{"compound": "Mg₆ZnHgSe₆Te₂", "space_group": "Cm, #8", "method": "DFT-HSE06", "calculated band gap [eV]": 2.22}
{"compound": "Ge7S2Se4Te", "space_group": "R3m", "system": "Sb substituting for Te, 1 in 4", "method": "DFT-r2SCAN", "lattice constant a [Å]": 3.898, "lattice constant c [Å]": 74.74, "mean distance from the doped site to its 6 nearest neighbours [Å]": 2.911, "change in volume per atom [%]": -0.495}
{"compound": "Mg₂Pt₅Sb", "space_group": "Pbam, #55", "system": "neutral He in an interstitial position (Heᵢ), 32-atom cell, from the pure elements", "method": "DFT-PBEsol", "formation energy [eV]": 3.31}
{"compound": "Ti6AuGa5", "space_group": "Immm", "system": "Sc substituting for Ti (next to 2 Au, 6 Ga and 4 Ti), 1 in 18", "method": "PET-OMat-S (machine-learned potential)", "substitution energy [eV]": -0.02}
{"compound": "CuP₂", "space_group": "P2₁/c, #14", "method": "DFT-r2SCAN", "calculated widest gap near the Fermi level [eV]": 0.955, "calculated gap between filled and empty levels [eV]": 0.955, "experimental value": "band gap 1.51 eV (optical absorption edge at room temperature)"}
{"compound": "Ca2AgN", "space_group": "Cmcm", "method": "DFT-HSE06", "remark": "doubtful: it includes the strain energy of another functional's geometry", "formation energy [eV per atom]": -0.58}
{"compound": "Nb₁₆ZrV", "space_group": "C2/m, #12", "method": "DFT-PBEsol", "density of states within about 0.4 eV of the Fermi level [states/eV per atom]": 1.432, "energy of mixing from Nb8V and Nb8Zr in the I4/mmm structure [meV/atom]": 11.38}
{"compound": "SnSi₂Ge₃", "space_group": "Pmm2, #25", "system": "neutral missing Si atom (VSi) (next to 2 Si and 2 Sn), 24-atom cell, from the pure elements", "method": "DFT-HSE06", "remark": "doubtful: it includes the strain energy of another functional's geometry", "formation energy [eV]": 2.69}
{"compound": "Ga₃Al₂N₄P", "space_group": "Cm, #8", "system": "neutral P-on-Ga antisite (PGa) (site 3 of 3), 30-atom cell", "method": "DFT-HSE06", "mean outward shift of the defect site's first shell of neighbours [Å]": 0.106, "largest shift of a host atom [Å]": 0.423}
{"compound": "YbAl₂Ge₂", "system": "(0001) slab, about 14 Å thick, with Ga for the outermost Al", "method": "DFT-r2SCAN", "remark": "4f levels left out", "ionization energy [eV]": 4.53}
{"compound": "Cs2CrF6", "space_group": "Fm-3m", "system": "(110) surface, 9.4 Å film", "method": "r2SCAN+rVV10", "remark": "doubtful: it includes the strain energy of another functional's geometry", "surface energy [J/m²]": 0.14}
{"compound": "Ga₆Al₂P₅Sb₃", "space_group": "R3m, #160", "method": "PET-OMAD-S (machine-learned potential)", "elastic constant C44 [GPa]": 31.06, "Poisson's ratio (Hill average)": 0.279, "Vickers hardness (empirical estimate) [GPa]": 5.060}
{"compound": "Nb₈Pd", "system": "(001) slab, about 14 Å thick ({110} on the underlying cubic axes), with Zr for the outermost Nb", "method": "MS-B86bl", "work function [eV]": 4.23}
{"compound": "AuCuF₆", "space_group": "R-3, #148", "method": "DFT-PBEsol", "elastic constant C44 [GPa]": 26.38, "Poisson's ratio (Hill average)": 0.212, "longitudinal speed of sound in a polycrystal [km/s]": 3.051, "transverse speed of sound in a polycrystal [km/s]": 1.844, "elastic Debye temperature [K]": 252.3}
{"compound": "Cs₂AgAs", "space_group": "Cmcm, #63", "method": "DFT-HSE06", "calculated widest gap near the Fermi level [eV]": 1.659, "calculated gap between filled and empty levels [eV]": 1.659}
{"compound": "Mg₄Sc₅Au", "space_group": "P4/mmm, #123", "method": "DFT-PBEsol", "density of states within about 0.4 eV of the Fermi level [states/eV per atom]": 1.050}
{"compound": "Ag₂In₂Te₃Se", "space_group": "Pc, #7", "method": "DFT-HSE06", "formation energy [eV per atom]": -0.44}
{"compound": "IrGe₄", "space_group": "C2/c, #15", "system": "neutral Ir self-interstitial (Irᵢ), 30-atom cell, Ir-rich", "method": "DFT-PBEsol", "formation energy [eV]": 0.18}
{"compound": "Y7RuO12", "space_group": "P1", "system": "close pair", "method": "DFT-r2SCAN", "remark": "doubtful: the cells may differ in a second way, such as a distortion that only some of them made, so their differences needn't come from the stated change", "interaction energy of the pair (negative for attraction) [eV]": -0.369}
{"compound": "Zr4Co7Ge3Si3", "space_group": "R3m", "system": "neutral Zr vacancy (13-fold site), 34-atom cell", "method": "DFT (LDA)", "remark": "doubtful: the average over energy may be far from the value at the Fermi level itself, and can even change the other way", "density of states within about 0.4 eV of the Fermi level [states/eV per atom]": 0.571}
{"compound": "YPtAg₂", "space_group": "I4/mmm, #139", "system": "substitutional In impurity at the Ag site (InAg), 1 in 18", "method": "r2SCAN+SOC", "remark": "doubtful: it includes the strain energy of another functional's geometry", "substitution energy [eV]": -0.04}
{"compound": "Ba₄MgAgSn₄", "space_group": "Cm, #8", "method": "DFT-PBEsol", "density of states within about 0.4 eV of the Fermi level [states/eV per atom]": 0.507, "energy of mixing from Ba2AgSn2 and Ba2MgSn2 in the C2/m structure [meV/atom]": 2.947}
{"compound": "Ba₂CoNiGa₄", "space_group": "P-1, #2", "method": "DFT-r2SCAN", "formation energy [eV per atom]": -0.36}
{"compound": "MnNi14As", "space_group": "P4/mmm", "system": "neutral Ni vacancy (site 3 of 5), 32-atom cell", "method": "BEEF-vdW", "density of states within about 0.4 eV of the Fermi level [states/eV per atom]": 1.303, "spin polarisation near the Fermi level [%]": -46.82, "net spin moment of the cell [μB]": 19.99, "largest spin moment on one atom [μB]": 3.316}
{"compound": "NbAu2Ag", "space_group": "R3m", "system": "(11-20) surface, 5.8 Å film", "method": "DFT-PBEsol", "surface energy [J/m²]": 1.49}
{"compound": "Al₂PAs", "space_group": "R3, #146", "system": "substitutional Si impurity at the P site (SiP) (site 1 of 2), 1 in 8", "method": "r2SCAN+rVV10", "substitution energy [eV]": 2.19}
{"compound": "Rh₅Al", "system": "(101) slab, about 11 Å thick ({331} on the underlying cubic axes), with Ir for the outermost Rh", "method": "mBEEF", "work function [eV]": 5.02}
{"compound": "CaAuAs", "system": "(11-20) film, about 11 Å thick (on the ordered crystal's own axes), with P for the outermost As", "method": "DFT-PBEsol", "work function [eV]": 3.86}
{"compound": "Al₅Ge", "space_group": "Cmmm, #65", "system": "neutral Al-on-Ge antisite (AlGe), 36-atom cell", "method": "DFT-r2SCAN", "density of states within about 0.4 eV of the Fermi level [states/eV per atom]": 0.384}
{"compound": "ScInN₂", "space_group": "C2/c, #15", "system": "neutral missing N atom (VN) (next to 4 In and 2 Sc), 32-atom cell, from the pure elements", "method": "DFT-r2SCAN", "formation energy [eV]": 2.69}
{"compound": "TiPtCu₄", "space_group": "F-43m, #216", "system": "substitutional Sc impurity at the Ti site (ScTi), 1 in 4", "method": "rev-vdW-DF2", "remark": "doubtful: it includes the strain energy of another functional's geometry", "substitution energy [eV]": -0.81}
{"compound": "WPdNi₆", "space_group": "P4/mmm, #123", "method": "DFT-r2SCAN", "density of states within about 0.4 eV of the Fermi level [states/eV per atom]": 0.998}